{"compound": "Mn₂Ru₄SiGe", "space_group": "P4/mmm", "method": "PBEsol", "transverse wave speed c_T in a polycrystalline solid [km/s]": 3.595, "Θ_D (elastic) [K]": 511.0}
{"compound": "NaLiAuF₆", "space_group": "P3̄1c", "method": "OFR2", "volume per atom [Å3/atom]": 12.8}
{"compound": "AgAuCu4", "space_group": "C2/m", "system": "-1% uniaxial strain along [010]", "method": "PET-MAD-S 1.6 (machine-learned potential)", "volume per atom [Å3/atom]": 13.6}
{"compound": "MnIrPt₆", "space_group": "I4/mmm", "method": "PET-OMat-S (machine-learned potential)", "volume per atom [Å3/atom]": 15.3}
{"compound": "HfZrAg", "space_group": "I4mm", "method": "PET-MAD-S 1.6 (machine-learned potential)", "energy difference ΔE with respect to the P4/mmm ordered configuration [meV atom⁻¹]": -6.706}
{"compound": "TaCrIrNi", "space_group": "Pmmm", "method": "r2SCAN", "remark": "doubtful", "lowest zone-centre optic mode frequency (negative when imaginary) [cm-1]": 136.2}
{"compound": "Lu₃Cu₃SeS₅", "space_group": "P31m", "system": "[11̄00]–[112̄0] shear strain: +4.5%", "method": "HSE06", "calculated band gap [eV]": 2.37}
{"compound": "MnBSn", "space_group": "P2₁/m", "method": "PBEsol", "volume per atom [Å3/atom]": 12.7}
{"compound": "Mg₂Fe₂Ge₂N", "space_group": "C2/m", "system": "under biaxial strain of +1% in the (010) plane", "method": "r2SCAN", "d_max from N to its first coordination shell [Å]": 1.723, "strain perpendicular to the (010) plane [%]": -1.394}
{"compound": "Ca₂IrGaO₆", "space_group": "C2/m", "method": "GAM", "remark": "doubtful: it includes the strain energy of another functional's geometry", "ΔH_f [eV per atom]": -1.60}
{"compound": "GeC", "space_group": "R3m", "method": "PET-OMAD-S (machine-learned potential)", "ΔH_f [eV per atom]": 0.36}
{"compound": "LuBiC₃N₆", "space_group": "R3", "system": "under biaxial strain of +1% in the (0001) plane", "method": "HSE06", "lattice parameter along the a axis [Å]": 6.541, "unit cell dimension c [Å]": 14.85, "density [g/cm³]": 4.564, "mean nearest-neighbour distance [Å]": 1.410, "minimum first-shell coordination distance d_min of N [Å]": 1.203, "d_max from N to its first coordination shell [Å]": 1.242}
{"compound": "Ru3Ga", "space_group": "Fm-3m", "method": "BEEF-vdW", "volume per atom [Å3/atom]": 14.3}
{"compound": "TiNb₁₁", "space_group": "Cmmm", "system": "uniaxial strain ∥ [100]: -3%, transverse dimensions constant", "method": "r2SCAN", "remark": "doubtful: the k-mesh, or the interpolation on it, may be too coarse", "minimum first-shell coordination distance d_min of Nb [Å]": 2.788}
{"compound": "Sr₂Co₃O₃S₂", "space_group": "Pbam", "method": "PBEsol", "remark": "not the ground state", "volume per atom [Å3/atom]": 13.5}
{"compound": "β-MoGe2", "space_group": "I4/mmm", "system": "-0.8% uniaxial strain along [110]", "method": "PBEsol", "volume per atom [Å3/atom]": 14.8, "experimental value": "unstrained MoGe2 (Pnma): volume = 15.65 Å³/atom (diffraction)"}
{"compound": "C₄H₇I₂NS₂", "space_group": "Cc", "method": "HISS", "calculated band gap [eV]": 3.59}
{"compound": "MgCu₇S₅Se₃", "space_group": "P3m1", "method": "SOGGA", "N(E) within ~0.4 eV of E_F [states/eV per atom]": 0.723}
{"compound": "CoPt₂Pd", "space_group": "P4/mmm", "system": "uudd state", "method": "PBEsol", "largest single-site spin moment (m_max) [μB]": 1.804, "N(E) within ~0.4 eV of E_F [states/eV per atom]": 1.413}
{"compound": "SrLaAgZn", "space_group": "Pm", "method": "r2SCAN+SOC", "N(E) within ~0.4 eV of E_F [states/eV per atom]": 0.884}
{"compound": "Rh₃CuAl₄", "space_group": "Pmmm", "method": "r2SCAN", "volume per atom [Å3/atom]": 13.2}
{"compound": "Cd₂Hg₂STe₃", "space_group": "P3m1", "system": "under biaxial strain of +1% in the (0001) plane", "method": "Stillinger-Weber (force field)", "volume per atom [Å3/atom]": 31.8}
{"compound": "Pt₅NiAu₄", "space_group": "P4/mmm", "method": "TASK", "total magnetic moment per atom [μB/atom]": 0.19}
{"compound": "ScMn₂Al₅", "space_group": "I4/mmm", "method": "PBEsol", "volume per atom [Å3/atom]": 14.9}